DFT results

With DD-r2SCANH, we obtain for a neutral Zn self-interstitial (Znᵢ) in HgZn₅Se₆ (R3) (24-atom supercell) a calculated widest gap near the Fermi level of 1.377 eV and a calculated gap between filled and empty levels of 1.377 eV.
Calculations on Hf₄Ni₃Cu (Pm) with HSE12s yield a density of states within about 0.4 eV of the Fermi level of 0.526 states/eV per atom.
Calculations on Cd₂Ta₂O₇ (C2/m) with r²SCAN yield a mean distance from Ta to its 4 nearest neighbours of 1.881 Å.
Calculations on the (11-20) surface of Cs2AgAuTe2 (P-6m2) (9.5 Å film) with HSE12 yield an ionization potential of 4.7 eV.
With HSE06, we obtain for rock-salt PbSe a calculated widest gap near the Fermi level of 0.710 eV and a calculated gap between filled and empty levels of 0.710 eV. In the lab, it shows a band gap of 0.26 eV (295 K, optical absorption edge).
Calculations on Cu₃BiO₄ (Pm-3n) with PBEsol+DMFT yield a largest lasting moment of a d shell in the paramagnet of 0.181 μB and a largest instantaneous moment of a d shell of 0.657 μB.
Calculations on the (110) surface of NdCrO4 (I41/amd) (5.1 Å film) with HSE12s yield a largest spin moment on one atom of 2.851 μB.
With N12, we obtain for Bi substituting for Sn in YZnSn (P63/mmc) (1 in 12) a density of states within about 0.4 eV of the Fermi level of 0.259 states/eV per atom.